[AM05] In4Co4BiSb3 (space group P-43m): volume = 19.4 Å³ per atom
[PET-MAD-S 1.6 (machine-learned potential)] Pb2MgSnS4 (space group Pmm2): volume = 24.2 Å³ per atom
[PET-MAD-S 1.6 (machine-learned potential)] MgCd2Zn2O5 (space group R3m, no. 160): volume = 13.5 Å³ per atom
[SevenNet-0 (machine-learned potential)] SrNiSnN (space group P4/nmm, no. 129): volume = 18.6 Å³ per atom
[optB86b-vdW] CaPdRuGe2 (space group I-4m2, no. 119): volume = 18.3 Å³ per atom
[PET-OMat-S (machine-learned potential)] SrCa4CdSe6 (space group C2/m, no. 12): volume = 26.9 Å³ per atom
[GGA-PBEsol] La2PtCu (space group Amm2, no. 38): volume = 24.2 Å³ per atom
[PET-OMAD-S (machine-learned potential)] PdAuZn (space group I4mm, no. 107), (001) biaxial strain, ε = +2.25%: volume = 14.9 Å³ per atom
[r²SCAN] Ta3Nb2Au (space group P4/mmm): volume = 17.9 Å³ per atom
[BEEF-vdW] LaPtSb (space group P3m1, no. 156): volume = 26.0 Å³ per atom
[HSE] LuNbGe4 (space group Amm2, no. 38): volume = 18.1 Å³ per atom
[rev-vdW-DF2] Sc5AgSe8 (space group F-43m, no. 216): volume = 25.4 Å³ per atom
[DFT-LDA] Na2HOCl (space group P2_1/m, no. 11): volume = 13.9 Å³ per atom
[r²SCAN+SOC] Ca2Ga2In (space group Immm): volume = 24.9 Å³ per atom
[GGA-PBEsol] Cd4Hg2STe5 (space group P3m1, no. 156), (0001) biaxial strain, ε = -2%: volume = 31.9 Å³ per atom
[vdW-DF-cx] TaZrC (space group P31m): volume = 15.0 Å³ per atom
[r²SCAN] Hf2Se (space group P6_3/mmc, no. 194): volume = 20.9 Å³ per atom
[GAM] BeHgMgTe3 (space group Imm2, no. 44): volume = 32.4 Å³ per atom
[SevenNet-l3i5 (machine-learned potential)] ScAlO3 (space group Pm-3m, no. 221): volume = 9.7 Å³ per atom [experiment: ScAlO3 (Pnma): volume 9.30 Å³/atom (diffraction)]
[MS-B86bl] CaLaCuGa (space group F-43m): volume = 24.9 Å³ per atom
[rVV10] Au2N2C2SO (space group Pm, no. 6): volume = 18.1 Å³ per atom
[MACE-MPA-0 (machine-learned potential)] In2Ga2P3As (space group Fmm2, no. 42): volume = 24.4 Å³ per atom
[GFN1-xTB (tight binding)] InAl2BP4 (space group P3m1, no. 156): volume = 20.3 Å³ per atom
[SG4] AlNb2W3 (space group P2/m): volume = 16.1 Å³ per atom